[r2SCAN meta-GGA] CrBaN2 [Cmce]: computed band gap = 0.00 eV
[r2SCAN meta-GGA] BeMo2(321) surface [I4/mcm]: surface energy = 3.32 J/m2
[r2SCAN meta-GGA] RuPuB4 [Cmmm]: volume = 10.3 Å³/atom
[r2SCAN+rVV10] Sn4PbTe5(114) surface [I4/mmm]: surface energy = 0.36 J/m2
[r2SCAN meta-GGA] CrV6Si [Pm-3]: density = 6.20 g/cm³, energy above competing phases = 24 meV/atom, cohesive energy = 4.76 eV/atom, states at Fermi level = 0.53 per eV per atom
[phonons at Γ and the response to a field (r2SCAN)] ZnCu2SiSe2S2 [P1], temperature: 600, bands: hse06, carriers: holes, doping: 19: static permittivity, as AMSET was given it = 9.7, polar phonon's effective energy = 35 meV
[r2SCAN meta-GGA] Ga2Co4FeV [I41/amd]: energy of formation = -0.28 eV/atom
[r2SCAN meta-GGA] Al23B50(010) surface [P-1]: work function = 4.49 eV
[Boltzmann equation in r2SCAN+rVV10] Au3La3Sb4 [I-43d]: share of the lattice thermal conductivity that is tunnelling between modes at 300 K by the Boltzmann equation in r2SCAN = 8.80 %, ratio of the best direction's lattice thermal conductivity to the worst's at 300 K by the Boltzmann equation in r2SCAN = 1.00, lattice thermal conductivity in its worst direction at 300 K by the Boltzmann equation in r2SCAN = 1.60 W/(m K), mean width of the phonons, as a share of their frequency, at 300 K by the Boltzmann equation in r2SCAN = 1.46 %, mean lattice thermal conductivity at 300 K by the Boltzmann equation in r2SCAN = 1.60 W/(m K)
[r2SCAN meta-GGA] Zn9Mg2Ca3 [Immm]: highest vibration at Γ, without the longitudinal shift = 266 cm⁻¹, lowest optical vibration = 64 cm⁻¹, frequency of Ca in step with its own copies = 166.5 cm⁻¹
[r2SCANh] SnZrO4 [Cmmm]: computed least direct gap = 3.79 eV, computed band gap with spin-orbit coupling = 3.79 eV, density = 6.11 g/cm³, energy above competing phases = 42 meV/atom
[r2SCAN+rVV10] Ga4BiSb3 [P-43m]: volume = 29.2 Å³/atom
[r2SCAN meta-GGA] Zr2ZnC [Cmcm]: density = 6.60 g/cm³, energy above competing phases = 10 meV/atom, states at Fermi level = 0.37 per eV per atom
[Boltzmann equation in r2SCAN+rVV10, with Hg's mass set to 112.4] defect chalcopyrite Al2HgTe4, temperature: 300, mass of: Hg, mass: 112.4: mean lattice thermal conductivity at 300 K by the Boltzmann equation in r2SCAN, with one element's mass changed = 2.45 W/(m K), lattice thermal conductivity in its best direction at 300 K by the Boltzmann equation in r2SCAN, with one element's mass changed = 2.46 W/(m K), lattice thermal conductivity in its worst direction at 300 K by the Boltzmann equation in r2SCAN, with one element's mass changed = 2.45 W/(m K), ratio of the best direction's lattice thermal conductivity to the worst's at 300 K by the Boltzmann equation in r2SCAN, with one element's mass changed = 1.00, mean lattice thermal conductivity with one isotope of each element at 300 K by the Boltzmann equation in r2SCAN, with one element's mass changed = 2.48 W/(m K), mean width of the phonons, as a share of their frequency, at 300 K by the Boltzmann equation in r2SCAN, with one element's mass changed = 1.20 %
[r2SCAN+rVV10] scheelite WCaO4: volume = 12.8 Å³/atom; vs expt.: volume 13.02 Å³/atom (298 K, diffraction)
[r2SCAN+rVV10] ScIn2Cl5 [C2/c]: energy of formation = -1.76 eV/atom
[r2SCAN+rVV10, for the best-conducting or the mean polarisation] C36 Ni2Mg [P63/mmc], wavelength: 1000, thickness: 10 (remark: above a zero of ε1 at 3.73 eV that is too damped to count): energy of the lowest plasmon for the best-conducting or the mean polarisation = 11.42 eV
[r2SCAN meta-GGA] SrB2S4 [P21/c]: net moment = 0.00 μB/atom
[r2SCAN meta-GGA] ZnMgTeSe [Pca21]: net moment = 0.00 μB/atom
[HSE06 hybrid DFT] Zn3Mg2SeS4 [I-4m2]: computed band gap = 3.47 eV
[G₀W₀@r2SCAN] La4Pb2I3 [P-3m1], start: r²SCAN: quasiparticle weight Z at the Fermi level by G0W0 from r2SCAN = 0.64, narrowing of the bands at the Fermi level by G0W0 from r2SCAN = -34 %, occupied bandwidth by G0W0 from r2SCAN = 2.44 eV
[HSE06 hybrid DFT] luzonite-type In0.25Ga0.75P: net moment = 0.00 μB/atom
[r2SCAN meta-GGA] In4Ni4Sr3 [I-43m]: density = 6.41 g/cm³, energy above competing phases = 43 meV/atom, cohesive energy = 3.39 eV/atom, states at Fermi level = 0.57 per eV per atom
[r2SCAN+rVV10] Ga3AgAs2Se2 [P-4m2]: lattice thermal conductivity in its best direction at 300 K by the Boltzmann equation in r2SCAN = 3.01 W/(m K)
[r2SCAN meta-GGA] Ga2MgSc2 [P4/mbm]: width of the hyperbolic range of photon energy = 0.00 eV, chroma C* = 6, lightness L* = 78, redness a* = 1, yellowness b* = 6, least plasma energy over polarisations = 3.01 eV
[AMSET without the carriers' screening of phonons (r2SCAN's bands fitted to HSE06's, with spin-orbit coupling)] NaLuTe2 [R-3m]: mobility of electrons at 600 K by AMSET = 15 cm²/(V s), peak power factor with electrons at 600 K by AMSET = 12.9 μW/(cm K²), Seebeck coefficient with 10¹⁹ electrons per cm³ at 600 K by AMSET = -415 μV/K, peak figure of merit with electrons at 600 K for an assumed lattice = 0.52, mobility of electrons at 600 K by AMSET along the second-best axis = 18 cm²/(V s), rate at which polar phonons scatter electrons in the pure crystal at 600 K = 254.3 per ps
[r2SCAN, from the Fermi surface] Hf2Sn [Pnma]: mean plasma frequency = 2.20 eV
[r2SCAN+U] Al2FeO4 [I41/amd]: volume = 9.7 Å³/atom; vs expt.: Al2FeO4 (Fd-3m): volume 9.69 Å³/atom (diffraction)
[r2SCAN+rVV10] Ca5Au4 [P21/c]: ratio of the second-greatest to the greatest of the three principal plasma energies = 0.93, share of sunlight that a flat surface absorbs = 32 %, transmittance of daylight through a film 10 nm thick = 45 %, plasmonic quality −ε1/ε2 at 1550 nm = 0.42, reflectance at 1550 nm = 74 %, contrast of the reflectance between polarisations at 1550 nm = 2 points
[r2SCAN meta-GGA] CuLaSi(20-23) surface [P63/mmc]: surface energy = 1.21 J/m2
[r2SCAN meta-GGA] In4Pd2Sc [P4/mmm]: density = 8.33 g/cm³, energy above competing phases = 19 meV/atom, cohesive energy = 3.69 eV/atom, states at Fermi level = 0.37 per eV per atom
[strained cells' levels (r2SCAN, without spin-orbit coupling)] Ba2CuScO4 [P4/mmm]: electrons' deformation potential = 1.9 eV